Calculated properties

| compound | space group | system | measured | method | remark | conduction band minimum below the vacuum level [eV] |
|---|---|---|---|---|---|---|
| SiH | P-3m1 | 2D slab, 3L | - | rev-vdW-DF2 | - | 3.24 |
| SnSi2Ge3 | P3m1 | (11-20) slab, H-terminated 4.1 Å slab | - | LDA | - | 3.18 |
| SiGe | R-3m | (0001) surface, 19.4 Å film, hydrogen-capped | - | PBE0@PBE | - | 3.18 |
| rock-salt lead monotelluride | - | (0 0 1) slab, 9.6 Å thick layer | PbTe (cubic, Fm-3m): electron affinity 4.6 eV (298 K) | GGA-PBEsol | - | 3.79 |
| WSSe | P-3m1 | 2D slab, 4L | - | MS2 | - | 3.65 |
| ordered Ga0.5Al0.5N | P3m1 | (11-20) slab, 6.3 Å thick layer | - | LDA | - | 4.00 |
| rhombohedral germanium(II) selenide | R3m | 2D slab, 2L | GeSe (Pnma): electron affinity 4.27 eV (ionisation energy less the band gap) | GGA-PBE | doubtful | 4.53 |
| ordered AlP0.5As0.5 | R3m | (11-20) slab, 7.9 Å thick layer | - | HSE | - | 4.11 |
| In6P3SbAs2 | P31m | (10-10) slab, 19.2 Å thick layer | - | r2SCAN+rVV10 | - | 4.15 |
| In2PSb | R3m | (11-20) surface, 4.4 Å film | - | GGA-PBE | - | 3.58 |
| alpha-elemental tin | Fd-3m | (1 1 0) slab, H-terminated 7.0 Å slab | - | rVV10 | - | 4.19 |
| ordered PbS0.5Se0.5 | R3m | (11-20) slab, 4.2 Å thick layer | - | LDA | - | 3.47 |